DFT results

We ran PBEsol on ordered Ta0.5Nb1.5O5 (P1, #1) (remark: doubtful: it relaxed to a cell whose proportions differ from the given one's by over 8%) and found that its computed widest DOS gap near the Fermi level EF is 2.158 eV and its computed E_gap (HOMO-LUMO) is 2.158 eV.
When GaS (R-3m) is calculated with B3PW91, the computed widest DOS gap near the Fermi level EF is 2.882 eV and the computed E_gap (HOMO-LUMO) is 2.882 eV. Experiment gives GaS (3-layer polytype, R-3m) a band gap of 2.55 eV (film, room-temperature photoluminescence).